DFT results

| Crystal | Space group | System | Functional | Remark | Result | expt. |
|---|---|---|---|---|---|---|
| AlSc$_{5}$N$_{6}$ | P31m | - | DFT (PBE) | - | hole mass (harmonic mean over directions) 0.382 m_e | - |
| Li2ScVRh4 | R-3m | - | DFT (PBE) | - | density of states within about 0.2 eV of the Fermi level 0.608 states/eV per atom | - |
| half-Heusler TaFeSb | F-43m | -3% uniaxial strain along [110] | DFT-LDA | - | hole mass (harmonic mean over directions) 0.980 m_e | - |
| Zn$_{2}$Mg$_{5}$O$_{7}$ | C2/m | uniaxially strained by +4.5% along [010], zero transverse strain | DFT (PBEsol) | - | theoretical band gap 2.8 eV | - |
| Ti2Si4C5 | R-3m | - | rev-vdW-DF2 | doubtful: it includes the strain energy of another functional's geometry | formation energy -0.3 eV per atom | - |
| ordered CdS$_{0.25}$Se$_{0.5}$Te$_{0.25}$ | Cm | - | AM05 | - | mean electron effective mass 0.07 electron masses | - |
| Ni$_{2}$FeGe | P4/mmm | (001) biaxial strain, ε = -2% | r2SCAN meta-GGA | not the ground state | theoretical band gap 0.0 eV | - |
| B2 RhAl | Pm-3m | - | DFT (PBEsol) | - | formation energy -1.1 eV per atom | formation enthalpy -212.7 kJ/mol (powder, direct synthesis calorimetry) |
| C16 NiZr$_{2}$ | - | - | BLYP | - | density of states within about 0.2 eV of the Fermi level 1.046 states/eV per atom | - |
| ordered InTe$_{0.125}$S$_{0.125}$Se$_{0.75}$ | Cm | (100) biaxial strain, ε = +0.8% | PBE+D3(BJ) | - | theoretical smallest direct gap 0.174 eV | - |
| SnHfSrBaO$_{6}$ | Pmmm | uniaxially strained by +1.6% along [010], zero transverse strain | r2SCAN meta-GGA | - | energy relative to the unstrained cell 3.343 meV/atom; uniaxial stress, positive in tension 4.696 GPa | - |
| ordered Sn$_{0.375}$Ge$_{0.375}$Si$_{0.25}$ | Pmm2 | - | PET-OMAD-S (machine-learned potential) | without LO-TO splitting | highest zone-center phonon frequency 347 cm⁻¹ | - |